Calculations on the Ti-Mo-Co compound TiMoCo4 (F-43m, no. 216) with PET-OMat-S (machine-learned potential) (remark: without LO-TO splitting) yield a highest-frequency Γ mode without LO–TO splitting of 377 cm^-1.
Calculations on ordered Ge0.125Si0.875 (P-43m, no. 215) with PBEsol (remark: without LO-TO splitting) yield a highest-frequency Γ mode without LO–TO splitting of 498 cm^-1.
With PET-OMat-S (machine-learned potential), we obtain for GaSc4N5 (R3m) (remark: without LO-TO splitting) a highest-frequency Γ mode without LO–TO splitting of 663 cm^-1.
Calculations on HgZnSTe (R3m) with Stillinger-Weber (force field) (remark: without LO-TO splitting) yield a highest-frequency Γ mode without LO–TO splitting of 400 cm^-1.
Calculations on AlB2-type titanium diboride (P6/mmm, no. 191) with r2SCAN (remark: without LO-TO splitting) yield a highest-frequency Γ mode without LO–TO splitting of 894 cm^-1.
Calculations on cubic scandium(III) nitride with PET-MAD-S 1.6 (machine-learned potential) (remark: without LO-TO splitting) yield a highest-frequency Γ mode without LO–TO splitting of 364 cm^-1. Experiment gives ScN (Fm-3m) a highest zone-centre phonon of 340.7 cm⁻¹ (film, spectroscopic ellipsometry).
Calculations on the sodium palladium silicide NaPdSi2 (Cmcm, no. 63) with PET-OMat-S (machine-learned potential) (remark: without LO-TO splitting) yield a highest-frequency Γ mode without LO–TO splitting of 425 cm^-1.
With PET-MAD-S 1.6 (machine-learned potential), we obtain for B3 titanium(IV) carbide (remark: without LO-TO splitting) a highest-frequency Γ mode without LO–TO splitting of 581 cm^-1.
Calculations on the gallium vanadium carbide GaVC2 (R3m, no. 160) with PBE (remark: without LO-TO splitting) yield a highest-frequency Γ mode without LO–TO splitting of 778 cm^-1.
Calculations on LiHNb2O6 (R3, no. 146) with MACE-MPA-0 (machine-learned potential) (remark: without LO-TO splitting) yield a highest-frequency Γ mode without LO–TO splitting of 1232 cm^-1.
With SevenNet-0 (machine-learned potential), we obtain for Pb3GeS4 (P4/mmm) (remark: without LO-TO splitting) a highest-frequency Γ mode without LO–TO splitting of 255 cm^-1.
Calculations on a sheet of ZrS2 (+1.5% uniaxial strain along a shortest lattice vector, other dimensions held) with WC (remark: without LO-TO splitting) yield a highest-frequency Γ mode without LO–TO splitting of 336 cm^-1.
Calculations on Al3CuS3Te2 (P-62m, no. 189) with PET-OMAD-S (machine-learned potential) (remark: without LO-TO splitting) yield a highest-frequency Γ mode without LO–TO splitting of 455 cm^-1.
Calculations on an isolated sheet of vanadium(IV) sulfide (VS2) (in the SnS2 lattice) with MACE-MPA-0 (machine-learned potential) (remark: without LO-TO splitting) yield a highest-frequency Γ mode without LO–TO splitting of 235 cm^-1.
With PET-OMat-S (machine-learned potential), we obtain for the hafnium tantalum silicide HfTa2Si6 (C222, no. 21) (remark: without LO-TO splitting) a highest-frequency Γ mode without LO–TO splitting of 386 cm^-1.
With PBE, we obtain for ordered AlP0.5As0.5 (R3m, no. 160) (uniaxially strained by -1.5% along [0001]) (remark: without LO-TO splitting) a highest-frequency Γ mode without LO–TO splitting of 418 cm^-1.